Calculated properties

formula & symmetry & system & functional & computed band gap E_g [eV] & measured \\
\hline
ZnCa2N2 & #139 & - & PBEsol & 0.66 & optical gap 1.6 eV (roughly, an indirect gap, at 300 K, by diffuse reflectance, on a polycrystal) \\
PtZrGe & #216 & at 12 GPa & GW (G0W0 from PBEsol) & 1.65 & - \\
TiSiC2 & #156 & - & PBEsol & 1.03 & - \\
zinc-blende CdTe & F-43m & -2% biaxial strain in the (001) plane & HSE06@PBE & 1.44 & unstrained CdTe (F-43m): band gap 1.44 eV (298 K) \\